Within r2SCAN+rVV10, cubic rubidium germanium chloride is found to have a volume of 27.9 Å³/atom. When RbGeCl3 (P21/m) is measured, the volume is 30.86 Å³/atom (diffraction). Within r2SCAN+rVV10, Y6Co2Bi (Immm, no. 71) is found to have an energy of formation of -0.27 eV/atom. Within HSE, KMn4AsSe3 (Amm2, no. 38) is found to have a net moment of 0.00 μB/atom. Within r2SCAN+rVV10, nickel iodide (P-3m1, no. 164) is found to have a net moment of 0.00 μB/atom.